Computed values

Measurements on HgSe (F-43m) find a volume of 27.98 Å³/atom (diffraction).
Q: What does LAK give for wurtzite mercuric selenide (P6_3mc)?
A: The volume is 32 Å³ per atom.

Q: What does PET-MAD-S 1.6 (machine-learned potential) give for Au2Na (Fd-3m) (on the lattice of Au2Bi)?
A: The bulk modulus is 56 GPa.

Task: estimate the PBE0@PBE result for potassium niobium oxide (Amm2).
Answer: theoretical band gap 4.7 eV

Task: estimate the PBE+D3(BJ) result for ZnMgBr4 (P2/m).
Answer: bulk modulus 22 GPa

Q: What does PBEsol+D3(BJ) give for a sheet of Cd3Pb2SiCl18?
A: The ionization potential is 7.5 eV.

Task: estimate the PBE result for GaInSe2 (P4/mmm).
Answer: volume 24 Å³ per atom

Task: estimate the PET-OMat-S (machine-learned potential) result for Ga6P5As (C222).
Answer: volume 21 Å³ per atom

Task: estimate the revPBE result for ZnCd2BeSe4 (Pm) (+1.5% isotropic strain within the (100) plane).
Answer: hole mass (harmonic mean over directions) 0.299 m_e

Task: estimate the PBEsol result for In4ZnCdO8 (F-43m) (+1% isotropic strain within the (110) plane).
Answer: energy relative to the unstrained cell 1.498 meV/atom and mean in-plane stress, positive in tension 2.233 GPa

In the lab, Ho2O2S (P-3m1) shows an ordered moment of 7.9 μB (for Ho, 1.5 K).
Task: estimate the PBEsol result for holmium oxysulfide (P-3m1).
Answer: largest spin moment on one atom 3.826 μB

Task: estimate the PBE+D3(BJ) result for GaInNSb (R3m) (+2.4% isotropic strain within the (10-10) plane).
Answer: density of states within about 0.2 eV of the Fermi level 0.259 states/eV per atom

Q: What does PET-OMAD-S (machine-learned potential) give for CSi3 (P3m1) (remark: without LO-TO splitting)?
A: The highest zone-center phonon frequency is 701 cm⁻¹.